Computed values

NbLaBa2O6 [#12], under biaxial strain of -2.4% in the (001) plane | PBEsol | calculated minimum direct band gap: 3.228 eV
MoW3Se12 [#75] | rSCAN | calculated minimum direct band gap: 0.477 eV
ZnO [F-43m] | vdW-DF-C09 | calculated minimum direct band gap: 0.779 eV [expt.: band gap = 3.27 eV (zinc blende)]
CdI2-type HfSe2, strained +1.5% in shear between [11-20] and [0001] | GW (G0W0@PBE) | calculated minimum direct band gap: 2.101 eV [expt.: unstrained HfSe2 (1T, P-3m1): smallest direct gap = 2.02 eV (reflectivity)]
ScGa2In3N6 [Cm] | revTPSS | calculated minimum direct band gap: 0.727 eV
Ga2Cd2O5 [#164], at a pressure of 2 GPa | LDA | calculated minimum direct band gap: 1.042 eV
tetragonal ZrO2, at a pressure of 7.5 GPa | HSE06@PBE | calculated minimum direct band gap: 6.280 eV [expt.: ZrO2 (tetragonal, P42/nmc): smallest direct gap = 5.87 eV (film, nanostructure, 5 nm layers in Al2O3 nanolaminate, Al2O3 absorption subtracted, optical transmission and reflection)]
CrMoO6 [#38], under biaxial strain of +2.4% in the (001) plane | r2SCAN | calculated minimum direct band gap: 2.169 eV
GeSe, 2D sheet, uniaxial Δa/a0 = +6% at fixed transverse dimensions, with a the shortest lattice vector | PBE | calculated minimum direct band gap: 1.145 eV
GaF3 [R-3c], on the lattice of AlF3 | PBE0 | calculated minimum direct band gap: 8.194 eV [expt.: unstrained GaF3 (R-3c): band gap = 9.8 eV]
Mo4Se5Te3 [#156], under biaxial strain of +1.2% in the (0001) plane | LDA | calculated minimum direct band gap: 0.836 eV
CsPbCl2Br [P4/mmm], -1% uniaxial strain along [100] | PBE | calculated minimum direct band gap: 1.720 eV [expt.: unstrained CsPbCl2Br (alloy, Pnma): band gap = 2.88 eV]